Computed values

Li2Ta3Nb3O16 (space group C2); MACE-MPA-0 (machine-learned potential); atomic volume: 12.0 Å3/atom
NbCo₂Pt (space group Fm-3m); DFT-r2SCAN; atomic volume: 13.9 Å3/atom
MnO (space group P6₃mc); DFT-r2SCAN (remark: not the ground state; without LO-TO splitting); highest phonon wavenumber at q = 0 (without LO–TO splitting): 471 cm^-1 [experiment: MnO (rhombohedrally distorted rock salt, type-II antiferromagnetic, Fm-3m): highest zone-centre phonon = 293.6 cm⁻¹ (single crystal, 4.3 K, inelastic neutron scattering)]
Mo₂CrMn₃ (space group R-3m); DFT-PBEsol (remark: without LO-TO splitting); highest phonon wavenumber at q = 0 (without LO–TO splitting): 360 cm^-1